optB86b-vdW run on Heusler Ni₂NbAl finished: total magnetic moment per atom = 0.00 μB per atom
r²SCAN run on wurtzite BeO (space group P63mc) finished: NAC-corrected ω_max at Γ = 1106 cm⁻¹; vs measured: zone-centre LO phonon = 1095 cm⁻¹ (wurtzite, single crystal, E1)
RPBE run on LaNiO₂ (space group P4/mmm) finished: compression modulus = 133 GPa
vdW-DF2 run on rocksalt CoO (space group Fm-3m) finished: lattice constant a = 4.358 Å; vs measured: a = 4.24 Å (face-centred cubic)
HSE run on Sr₂CdGe₂OS₆ (space group P-42₁m) finished: volume = 24.4 A^3/atom
MS2 run on Tl₃CuNb₂Se₁₂ (space group P2₁/c) finished: lattice constant a = 9.702 Å, length of lattice vector b = 13.475 Å, cell length c = 16.920 Å, unit cell parameter beta = 118.57 °
r²SCAN run on β-MgMoO₄ finished: formation enthalpy = -2.48 eV/atom; vs measured: formation enthalpy = -329.9 kcal/mol (298 K)
vdW-DF2 run on CaSnO3 (space group Pnma) finished: elastic constant C33 = 219 GPa, elastic constant C44 = 64.1 GPa, elastic constant C66 = 81.3 GPa
r2SCAN+D4 run on La₅Ge₃ (space group P6₃/mcm) finished: lattice constant a = 9.008 Å, cell length c = 6.921 Å; vs measured: a = 8.941, c = 6.878 Å
revPBE+D3 run on monoclinic GaTe (space group C2/m) (remark: of the electrons alone, at long wavelengths) finished: optical index n = 3.45, refractive index anisotropy (Δn) = 0.120
SCAN run on Ag (space group Fm-3m) finished: volume = 17.0 A^3/atom; vs measured: volume = 16.87 Å³/atom (diffraction)
GGA-PBE run on ScCu₂ (space group I4/mmm) finished: formation enthalpy = -0.27 eV/atom
r2SCANh run on scheelite-type CaMoO₄ (remark: the highest of several in any direction) finished: zone-center LO phonon frequency = 937 cm⁻¹
revPBE run on TmAu₂ (space group I4/mmm) finished: formation enthalpy = -0.89 eV/atom
r2SCAN0 run on fluorite-type LaH2 (space group Fm-3m) finished: lattice constant a = 5.666 Å; vs measured: a = 5.663 Å
r²SCAN run on cubic perovskite CaZrO₃ finished: cohesive energy = 6.64 eV/atom